Calculations on V4Mo3Ni in P4/mmm with GGA-PBEsol yield a net magnetic moment of 0.06 μB/atom.

With HSE12, we obtain for WCo4Rh4 in Cm (+2% biaxial strain in the (100) plane) a computed band gap of 0.00 eV.

Calculations on NiPtAl2 in P4/mmm (on the lattice of RhPtAl2) with r²SCAN yield a reflectance at 589 nm of 55.95 %, a refractive index at 589 nm of 2.274, an extinction coefficient at 589 nm of 3.151, a refractive index at 193 nm of 1.811 and an extinction coefficient at 193 nm of 1.903.

With r²SCAN, we obtain for CsScCdCl6 in P312 a formation energy of -2.07 eV/atom.

Calculations on C7H5IO2 in P21 (at 4.5 GPa) with LDA yield a mean electron effective mass of 1.75 m_e.

With r²SCAN, we obtain for Nb5Mn3 in P4/mmm a reflectance at 589 nm of 64.59 %, a refractive index at 589 nm of 4.485, an extinction coefficient at 589 nm of 4.537, a refractive index at 193 nm of 1.055 and an extinction coefficient at 193 nm of 3.056.

With SOGGA, we obtain for Ga2ScB3N6 in P-62m (on the lattice of Ga2AlB3N6) (remark: doubtful) a hole mass (harmonic mean over directions) of 0.967 m_e.

Calculations on Zn2HgS2Te in I-4m2 (at 3 GPa) with Stillinger-Weber (force field) yield a volume of 23.7 Å³/atom.

With MACE-MPA-0 (machine-learned potential), we obtain for CoNi3Cu4 in R3m a lowest optical phonon at the zone centre (negative if imaginary) of 47.20 cm⁻¹.

Calculations on ScFeC2 in P4/nmm with HSE (remark: doubtful) yield a volume of 10.6 Å³/atom.

Calculations on BaCaCuZn4Ge3 in P-4m2 (+3% biaxial strain in the (001) plane) with HSEsol yield a volume of 20.0 Å³/atom.

With WC, we obtain for Bi2Se3 (dibismuth triselenide) in R-3m (at 2 GPa) a computed band gap of 0.00 eV. As measured, Bi2Se3 (tetradymite, R-3m) at ambient pressure has a band gap of 0.27 eV (298 K).

With HSE, we obtain for Ba2UP2O10 in C2/m a volume of 15.9 Å³/atom. In the lab, it shows a volume of 15.35 Å³/atom (293 K, diffraction).

Calculations on CsCl-type YSb in Pm-3m with MS-PBEl yield a density of states within about 0.2 eV of the Fermi level of 0.845 states/eV per atom.

Calculations on MgAl2Te4 in Ama2 with LDA (remark: doubtful: it includes the strain energy of another functional's geometry) yield a formation energy of -0.50 eV/atom.

Calculations on NaF5 in I41/amd (at 5 GPa) with evGW0@PBEsol yield a computed smallest direct gap of 2.001 eV and a median energy of the optical transitions of 2.336 eV.